First-principles data

crystal, space group, case, functional, remark, highest zone-center phonon frequency [cm-1], lab value
In6PAs5, "P3m1, no. 156", under biaxial strain of -1.2% in the (0001) plane, PET-OMAD-S (machine-learned potential), without LO-TO splitting, 315, -
ordered W0.5Mo0.5SSe, "P-6m2, no. 187", -, GFN1-xTB (tight binding), doubtful: it relaxed to a cell whose proportions differ from the given one's by over 8%; without LO-TO splitting, 398, -
wurtzite indium arsenide, -, under biaxial strain of +1% in the (0001) plane, PBE, without LO-TO splitting, 194, "InAs (P63mc): highest zone-centre phonon 217.2 cm⁻¹ (nanostructure, 78 K, Raman scattering)"
LiBGeO4, "I-4, no. 82", under biaxial strain of +1.2% in the (001) plane, SevenNet-0 (machine-learned potential), without LO-TO splitting, 861, -
CoNiCuAl3, P3m1, -, MACE-MPA-0 (machine-learned potential), without LO-TO splitting, 325, -
ThGa2C, R-3m, -, r2SCAN, without LO-TO splitting, 974, -
Na6SbBi, "P-6m2, no. 187", -, PBE, without LO-TO splitting, 185, -
2H-CuAlO2, P63/mmc, -, PBE, without LO-TO splitting, 812, "CuAlO2 (delafossite, R-3m): highest zone-centre phonon 767 cm⁻¹ (powder, Raman spectroscopy)"
ordered Cd0.5Zn0.5Te, "P-4m2, no. 115", -, PBEsol, without LO-TO splitting, 173, -
TiSiO4 (titanium orthosilicate), "Cmmm, no. 65", -, SevenNet-l3i5 (machine-learned potential), without LO-TO splitting, 794, -
VCdO2Se, "P4/mmm, no. 123", -, PET-OMat-S (machine-learned potential), without LO-TO splitting, 469, -
Al3SbAs2, "P3m1, no. 156", -, SevenNet-0 (machine-learned potential), without LO-TO splitting, 325, -
Ge2As2Te5, "P-3m1, no. 164", under biaxial strain of +1.2% in the (0001) plane, LDA, without LO-TO splitting, 190, -
AsAlNSb, "P3m1, no. 156", cell parameters taken from InAlNSb, PET-OMAD-S (machine-learned potential), without LO-TO splitting, 623, -
LiC, "Immm, no. 71", under biaxial strain of +3% in the (001) plane, PBEsol, without LO-TO splitting, 1867, "unstrained LiC (Immm): highest zone-centre phonon 1872 cm⁻¹ (powder, Raman at room temperature)"
Cd2PCl, "R3m, no. 160", -, PBE+D3(BJ), without LO-TO splitting, 296, -